Relaxed structures from a DFT study of Mn on Sr's site in SrTiO3 (Pm-3m)

They can include metastable forms and reference structures, such as a clean host or a free molecule. Learned potentials proposed many of the starting structures, and made any amorphous part.

A periodic cell (1 Mn, 36 O, 11 Sr and 12 Ti atoms, net moment 5 μB), relaxed in DD-RSH-CAM with forces of up to 0.13 eV/Å left:
60
Lattice="3.9067 7.8133 3.9067 3.9067 3.9067 -7.8133 -3.9067 7.8133 -3.9067" pbc="T T T"
Ti 1.879 9.773 -9.793
O 0.013 9.859 -9.563
O 1.852 5.934 -7.763
Sr 3.858 7.815 -7.835
O 2.057 9.796 -7.765
Sr -0.029 11.728 -7.814
Sr 3.869 11.719 -7.841
O 1.911 13.685 -7.772
Ti 1.987 5.84 -5.91
O 3.911 5.853 -5.858
O 0.008 9.686 -5.899
Ti -2.032 9.758 -5.865
Ti 1.904 9.761 -5.876
O 3.953 13.573 -5.916
Ti 1.932 13.676 -5.91
O 2.062 15.65 -5.863
O 1.849 3.953 -5.77
O 2.046 7.853 -5.825
O 5.793 7.859 -5.796
O 1.882 11.741 -5.82
O 5.779 15.675 -5.845
O -0.028 5.992 -5.732
O 3.959 9.889 -5.731
O 2.033 5.905 -3.865
Sr -0.039 7.816 -3.924
Sr 3.876 7.801 -3.922
O 1.894 9.788 -3.872
O -1.855 9.852 -3.859
O 6.095 9.874 -3.861
Sr -0.011 11.712 -3.94
Sr 3.94 11.709 -3.935
O 2.062 13.724 -3.868
Sr 3.908 15.643 -3.94
O 0.003 5.821 -2.041
Ti 1.91 5.846 -2.008
Ti -2.002 9.714 -2.014
Ti 1.924 9.739 -1.981
O 3.957 9.71 -2.044
Ti 5.873 9.791 -1.98
O 0.015 13.588 -2.047
Ti 2.001 13.622 -2.021
O 0.011 2.153 -1.87
O 2.047 3.95 -1.936
O 3.936 5.956 -1.861
O 1.907 7.845 -1.923
O -1.848 7.86 -1.895
O 0.035 9.862 -1.866
O 2.064 11.755 -1.916
O 1.747 15.668 -1.846
Mn -0.002 15.133 -0.515
Sr 3.902 7.812 -0.057
O 1.865 5.89 0.033
O 2.053 9.778 0.03
Sr -0.017 11.678 -0.024
Sr 3.906 11.705 -0.006
O 1.742 13.755 0.041
O 5.779 9.762 0.054
Ti 1.908 5.8 1.888
Ti 1.961 9.746 1.939
O 2.188 7.858 2.038

A periodic cell (1 Mn, 36 O, 11 Sr and 12 Ti atoms, charge +3), relaxed in DD-RSH-CAM:
60
Lattice="3.9067 7.8133 3.9067 3.9067 3.9067 -7.8133 -3.9067 7.8133 -3.9067" pbc="T T T"
O 0.021 9.77 -9.669
O 1.765 13.723 -7.914
O 1.801 6.029 -7.829
O 2.048 9.693 -7.803
Sr -0.019 11.66 -7.758
Sr 3.89 11.687 -7.823
O 4.003 5.406 -6.69
O 5.693 7.739 -6.012
O 0.044 9.681 -5.991
O 3.978 13.558 -5.992
Ti 1.941 9.79 -5.941
O 1.916 11.701 -5.936
O 2.142 7.759 -5.794
Ti 5.824 9.554 -5.756
O 3.988 9.926 -5.812
O 0.036 13.686 -5.788
Ti 1.886 13.656 -5.81
O 2.016 15.603 -5.77
O -0.005 5.921 -5.719
Ti 1.751 5.934 -5.741
Ti -1.929 9.774 -5.706
O 6.301 11.652 -5.083
O 2.126 5.682 -3.996
Sr 0 3.956 -3.895
O -1.989 5.906 -3.909
Sr 0.022 7.838 -3.862
O 5.871 9.415 -3.928
O -1.594 9.723 -3.938
O 1.889 9.818 -3.888
Sr 0.038 11.729 -3.928
Sr 3.783 11.714 -3.913
Mn 6.922 12.597 -3.91
O 2.04 13.584 -3.928
Sr 3.807 15.691 -3.905
Sr 3.879 7.803 -3.823
O 5.911 11.814 -2.444
O 1.951 7.777 -2.058
O 3.935 9.762 -2.056
O -0.001 13.497 -2.058
O 1.925 15.612 -2.107
O 0.052 5.815 -2.036
Ti -2.03 5.983 -2.048
Ti 5.89 9.723 -1.965
Ti 2.049 9.819 -2.023
O 1.967 3.855 -1.87
O -1.801 7.804 -1.859
Ti -1.774 9.709 -1.928
O 2.024 11.67 -1.853
Ti 1.808 13.768 -1.901
Ti 1.914 5.905 -1.849
O 0.021 9.812 -1.784
O -0.06 1.905 -1.504
Sr -0.018 4.033 -0.052
O 5.752 9.909 -0.095
O 1.919 6.002 0.016
Sr 3.966 7.803 -0.009
Sr -0.001 11.761 -0.008
O 2.165 9.575 0.07
Ti 1.889 9.972 1.811
O 1.943 11.736 1.791

A periodic cell (1 Mn, 36 O, 11 Sr and 12 Ti atoms, charge +3, net moment 2 μB), relaxed in DD-RSH-CAM with forces of up to 0.22 eV/Å left:
60
Lattice="3.9067 7.8133 3.9067 3.9067 3.9067 -7.8133 -3.9067 7.8133 -3.9067" pbc="T T T"
Ti 1.887 9.854 -9.824
O 0.036 9.672 -9.667
O 2.029 11.695 -9.664
O 1.758 13.723 -7.884
O 2.033 9.691 -7.798
Sr -0.003 11.668 -7.768
Sr 3.875 11.676 -7.833
O 3.862 5.566 -6.39
O 0.028 9.727 -5.957
O 3.922 13.662 -6.042
Ti 1.97 9.793 -5.912
O 1.953 11.703 -5.939
O 0.048 5.798 -5.792
O 2.063 7.767 -5.795
O 3.943 9.842 -5.809
O 0.012 13.636 -5.782
Ti 1.87 13.639 -5.814
O 1.931 15.623 -5.777
Ti 1.832 5.939 -5.74
Ti 5.838 9.659 -5.743
Ti -1.876 9.779 -5.702
O 5.996 11.765 -5.416
Mn 7.008 12.477 -4.06
O 2.105 5.694 -3.977
O 5.758 13.784 -3.957
Sr -0.012 3.961 -3.875
O -1.954 5.878 -3.91
Sr 0.002 7.824 -3.856
O 5.902 9.51 -3.933
O -1.673 9.701 -3.899
O 1.884 9.815 -3.901
Sr 0.015 11.739 -3.883
Sr 3.809 11.728 -3.921
O 2.04 13.594 -3.945
Sr 3.833 15.681 -3.891
Sr 3.911 7.834 -3.839
O 6.172 11.818 -2.444
O 1.997 7.784 -2.066
O 3.955 9.865 -2.07
O 2.017 15.592 -2.088
O 0.049 5.857 -2.015
Ti 2.044 9.825 -2.023
O 0.012 13.592 -2.041
O 1.917 3.841 -1.855
Ti 1.928 5.92 -1.859
Ti -1.791 9.731 -1.907
Ti 5.891 9.671 -1.931
O 1.957 11.675 -1.879
Ti 1.856 13.752 -1.894
O 0.02 9.761 -1.789
O -0.025 1.776 -1.512
Sr -0.002 4.042 -0.067
O 5.764 9.901 -0.077
O 1.913 6.001 0.015
O 2.152 9.607 0.016
Sr -0.004 11.784 -0.021
Sr 3.936 7.788 0.068
O 1.844 3.856 1.836
Ti 1.834 9.882 1.771
O 2.022 11.682 1.84

A periodic cell (1 Mn, 36 O, 11 Sr and 12 Ti atoms, charge +3, net moment 4 μB), relaxed in DD-RSH-CAM with forces of up to 0.11 eV/Å left:
60
Lattice="3.9067 7.8133 3.9067 3.9067 3.9067 -7.8133 -3.9067 7.8133 -3.9067" pbc="T T T"
Ti 1.893 9.852 -9.775
O 2.021 11.698 -9.67
O 0.03 9.687 -9.64
O 1.758 13.735 -7.877
Sr 0.004 7.893 -7.809
O 2.048 9.722 -7.791
Sr -0.023 11.674 -7.848
O 3.898 5.689 -6.395
O 0.02 9.751 -5.986
O 3.933 13.631 -6.044
Ti 1.854 13.671 -6.036
Ti 1.972 9.813 -5.889
O 1.942 11.744 -5.866
O 2.026 7.793 -5.784
Ti -1.892 9.774 -5.804
O 3.942 9.848 -5.788
O 0.013 13.658 -5.783
O 0.068 5.81 -5.747
Ti 1.876 5.938 -5.731
Ti 5.865 9.699 -5.743
O 1.968 15.576 -5.716
O 6.034 11.736 -5.371
O 2.125 5.704 -3.96
Sr -0.024 3.952 -3.881
O -1.964 5.868 -3.884
Sr 0.022 7.813 -3.869
Sr 3.868 7.859 -3.877
O 5.894 9.448 -3.902
O -1.635 9.679 -3.932
O 1.881 9.806 -3.903
Sr -0.018 11.721 -3.906
Sr 3.879 11.709 -3.9
Mn 7.044 12.497 -3.926
O 2.058 13.612 -3.915
O 5.747 13.76 -3.923
O 6.047 11.729 -2.445
O 2.024 15.558 -2.158
O 1.977 7.804 -2.055
Ti -1.9 9.739 -2.077
O 3.947 9.809 -2.058
O 0.051 5.862 -2.018
Ti 5.871 9.717 -1.969
Ti 1.984 9.793 -2.025
O 0.016 13.583 -2.018
Ti 1.925 5.89 -1.854
O 1.973 11.714 -1.937
O 1.918 3.855 -1.849
O 0.009 9.773 -1.823
Ti 1.857 13.724 -1.799
O -0.001 1.766 -1.472
Sr -0.018 7.79 -0.063
Sr -0.002 3.988 -0.014
O 1.918 6.006 0.024
Sr 3.918 7.799 0.033
O 2.149 9.634 0.029
O 5.74 9.908 -0.033
Sr -0.012 11.731 -0.041
O 1.894 3.866 1.824
Ti 1.85 9.852 1.806
O 2.012 11.67 1.882

A periodic cell (36 O, 12 Sr and 12 Ti atoms), relaxed in DD-RSH-CAM with forces of up to 0.11 eV/Å left:
60
Lattice="3.9067 7.8133 3.9067 3.9067 3.9067 -7.8133 -3.9067 7.8133 -3.9067" pbc="T T T"
Ti 1.92 9.793 -9.792
Ti 1.928 13.698 -9.783
O 0.006 9.766 -9.718
O 1.959 11.716 -9.725
Sr 3.877 7.832 -7.819
O 2.005 9.734 -7.804
Sr -0.023 11.74 -7.82
Sr 3.886 11.742 -7.826
O 1.914 13.708 -7.804
Sr 3.889 15.64 -7.829
Ti 1.925 5.883 -5.86
O 3.92 5.858 -5.904
Ti -1.986 9.787 -5.864
O 0.011 9.767 -5.907
Ti 1.927 9.791 -5.888
Ti 5.833 9.79 -5.853
O 1.964 11.715 -5.892
Ti 1.918 13.698 -5.882
O 3.923 13.674 -5.901
Ti 5.825 13.701 -5.871
O 0.01 5.857 -5.812
O 1.961 7.806 -5.823
O 3.916 9.764 -5.811
O 5.867 11.711 -5.827
O 0.016 13.671 -5.815
O 1.962 15.623 -5.822
O 2.008 5.822 -3.916
O -1.998 5.899 -3.896
Sr -0.014 7.831 -3.92
Sr 3.882 7.83 -3.914
O -1.898 9.729 -3.902
O 5.911 9.724 -3.915
O 1.913 9.802 -3.898
Sr -0.022 11.735 -3.92
Sr 3.885 11.741 -3.92
Sr 7.786 11.744 -3.915
O 2.001 13.635 -3.897
O 5.823 13.706 -3.907
Sr 3.887 15.642 -3.918
O 0.009 5.859 -2.003
O 1.96 7.808 -1.991
Ti 1.928 9.787 -1.974
O 3.916 9.767 -2
Ti 5.833 9.791 -1.953
O -1.946 11.712 -1.994
O 5.867 11.71 -1.992
O 0.007 13.674 -2.003
Ti 1.926 13.695 -1.981
O 1.963 15.624 -1.989
O 0.017 1.951 -1.908
O 1.962 3.901 -1.922
Ti 1.918 5.879 -1.949
O 0.007 9.766 -1.903
O 1.96 11.718 -1.911
O 1.907 5.891 -0.012
Sr 3.874 7.832 -0.013
O 2.004 9.728 0.006
O 5.819 9.8 -0.004
Sr 3.879 11.738 -0.007
O 1.965 11.716 1.921
